Computed values

compound  space group  case  functional  remark  result  experimental value
TiRuO₄  No. 31  -0.75% uniaxial strain along [001]  PBE  -  highest spin magnetic moment among all atomic sites 0.129 Bohr magnetons  -
perovskite rubidium manganese fluoride  No. 221  +2% biaxial strain in the (001) plane  PBE+U  -  highest spin magnetic moment among all atomic sites 4.564 Bohr magnetons; strain energy per atom 3.734 meV atom⁻¹; average in-plane stress (σ_xx + σ_yy)/2 (tensile > 0) 2.124 GPa  -
Li₂FeO₂  No. 71  -  HSE06  -  highest spin magnetic moment among all atomic sites 1.737 Bohr magnetons  -
lithium hexafluoromanganate(IV)  No. 163  +1.5% uniaxial strain along [0001]  PBE  -  highest spin magnetic moment among all atomic sites 2.719 Bohr magnetons; strain energy per atom 0.151 meV atom⁻¹; uniaxial stress (+ tensile, − compressive) 0.822 GPa  -
9R-barium manganite  -  -  PBEsol  not the ground state  highest spin magnetic moment among all atomic sites 2.666 Bohr magnetons; energy relative to the P63cm phase -10.31 meV atom⁻¹  BaMnO3 (P63/mmc): ordered moment = 1.31 μB (for Mn, 1.7 K, neutron powder diffraction)
Na₂NiSn₃  No. 194  -  PBE  -  highest spin magnetic moment among all atomic sites 0.000 Bohr magnetons  -
CeAg₂P₂  No. 129  -  PBEsol  -  highest spin magnetic moment among all atomic sites 0.827 Bohr magnetons  -
Sr₂MnO₄  No. 139  -1% uniaxial strain along [110]  PBEsol  -  highest spin magnetic moment among all atomic sites 2.519 Bohr magnetons; strain energy per atom 0.992 meV atom⁻¹; uniaxial stress (+ tensile, − compressive) -2.382 GPa  unstrained Sr2MnO4 (K2NiF4 type, I4/mmm): ordered moment = 2.42 μB (for Mn, along c, neutron diffraction)
yttrium chromite  No. 167  -1.5% biaxial strain in the (0001) plane, other dimensions held  LDA  -  highest spin magnetic moment among all atomic sites 2.429 Bohr magnetons  unstrained YCrO3 (orthorhombic perovskite, Pnma): ordered moment = 3 μB (for Cr, neutron diffraction)
hcp Tm  P63/mmc  +1.5% biaxial strain in the (0001) plane  LDA  -  highest spin magnetic moment among all atomic sites 1.175 Bohr magnetons; strain energy per atom 2.790 meV atom⁻¹; average in-plane stress (σ_xx + σ_yy)/2 (tensile > 0) 1.142 GPa  unstrained Tm (hexagonal, P63/mmc): ordered moment = 7 μB (for Tm, neutron diffraction)
CrI3  -  sheet, +0.75% biaxial strain in its plane  PBE  -  highest spin magnetic moment among all atomic sites 3.199 Bohr magnetons  -
Ta₃VS₇Se  No. 156  -  HSE06  -  highest spin magnetic moment among all atomic sites 1.094 Bohr magnetons  -